| Compound | Space group | Case | Theory | Remark | Result | lab value |
|---|---|---|---|---|---|---|
| Ca2MgNiO6 | P4/mmm | - | BLYP | doubtful: it includes the strain energy of another functional's geometry | E_form -1.90 eV per atom | - |
| AuCrC2O6 | R-3 | - | LDA | doubtful | E_form -1.38 eV per atom | - |
| wurtzite AlN | P63mc | - | mBJ | - | calculated energy gap 5.21 eV | band gap = 6.28 eV (wurtzite, 300 K) |
| Sr2PbMgNb2O9 | P-3m1 | 5 GPa | PBE | - | atomic volume 12.8 Å³ per atom | - |
| ordered Hg0.2Cd0.8Te | I-4 | - | Stillinger-Weber (force field) | - | minimum optical phonon frequency ω_min at the Γ point (imaginary modes negative) 63.84 cm⁻¹ | - |
| ReMoS2Se2 | P3m1 | - | LDA+SOC | doubtful: it includes the strain energy of another functional's geometry | E_form -0.59 eV per atom | - |
| Ga3P2As | P-3m1 | - | r2SCAN | - | E_form -0.04 eV per atom | - |
| CsRbO | F-43m | -0.5% isotropic strain within the (001) plane | PBEsol | - | strain energy per atom 0.395 meV per atom; average in-plane normal stress (+ tensile, − compressive) -0.365 GPa | - |
| Ti2O3 | R-3c | - | GFN1-xTB (tight binding) | - | atomic volume 9.5 Å³ per atom | volume = 10.53 Å³/atom (diffraction) |
| La2VGe6 | C2/m | - | PBE | - | atomic volume 21.6 Å³ per atom | - |
| NiAl5 | C2/m | -4.5% uniaxial deformation along [100] | EAM (force field) | - | atomic volume 14.6 Å³ per atom | - |
| Mn2AgAl | P4/mmm | ferromagnetic (100) planes stacked antiferromagnetically | PBEsol | - | atomic volume 14.0 Å³ per atom | - |
| Pb2FeNbO6 | P4/mmm | -1.6% biaxial strain in the (001) plane | r2SCAN | - | ε⊥ (normal to the (001) plane) 1.572 % | - |
| Ni3Cu3Sn2 | R3m | at 4.5 GPa | r2SCAN | - | calculated energy gap 0.00 eV | - |
| GeHf5N8 | Pm | - | PET-MAD-S 1.6 (machine-learned potential) | without LO-TO splitting | top zone-centre optical mode 861 cm⁻¹ | - |
| IrCoGeSi | P21 | +1.5% uniaxial strain along [100] | PBE | - | longest center-to-vertex distance in the Ge coordination polyhedron 3.019 Å; mean lateral strain ε_lat -0.457 % | - |